Calculated properties

Task: estimate the PET-MAD-S 1.6 (machine-learned potential) result for VRu2Si (P4/mmm).
Answer: energy of formation -0.54 eV/atom

Q: What does HSE06 give for Ag2 Ge1 Hg1 Se3 Te1 (Cm, monoclinic) (at 3 GPa)?
A: The volume is 26.3 Å³/atom.

Task: estimate the r2SCAN result for intermetallic AuCuIn4 (P4/mmm, tetragonal) ((110) plane strained biaxially by +1%).
Answer: volume 22.5 Å³/atom

Task: estimate the r2SCAN result for HfPtSi (hafnium platinum silicide) (P-62m, hexagonal) (remark: doubtful).
Answer: energy relative to the F-43m structure 18.03 meV/atom

Q: What does PBEsol give for delafossite silver indium oxide (R-3m, rhombohedral) ((11-20) plane strained biaxially by -0.8%)?
A: The volume is 14.5 Å³/atom.
In experiments on unstrained AgInO2 (R-3m), the volume is 14.63 Å³/atom (diffraction).

Q: What does SG4 give for MgZn4S2Se3 (R3m)?
A: The volume is 21.8 Å³/atom.

Q: What does r2SCAN give for Sc3S2 (scandium sulfide) (R-3m, rhombohedral) (uniaxially strained by -1.2% along [0001])?
A: The volume is 19.5 Å³/atom.

Task: estimate the HSE06 result for chalcopyrite copper indium sulfide (I-42d, tetragonal) ((001) plane strained biaxially by +2%).
Answer: strain normal to the (001) plane -2.519 %

Q: What does optB88-vdW give for intermetallic Sc2PdAl6 (P-3m1, trigonal)?
A: The density of states within about 0.2 eV of the Fermi level is 0.496 states/eV per atom.

Task: estimate the PET-OMat-S (machine-learned potential) result for intermetallic PtAl4Sn (P4/mmm, tetragonal) (remark: without LO-TO splitting).
Answer: top optical phonon 299 cm-1

Q: What does PET-MAD-S 1.6+D3(BJ) (machine-learned potential) give for AgAlSiO4 (I-4)?
A: The volume is 13.3 Å³/atom.

Q: What does r2SCAN+SOC give for ordered Ba0.5Sr1.5Zn (P4mm, tetragonal) (uniaxially strained by +2% along [001])?
A: The density of states within about 0.2 eV of the Fermi level is 0.819 states/eV per atom, the energy relative to the unstrained cell is 1.533 meV/atom and the uniaxial stress, positive in tension is 0.599 GPa.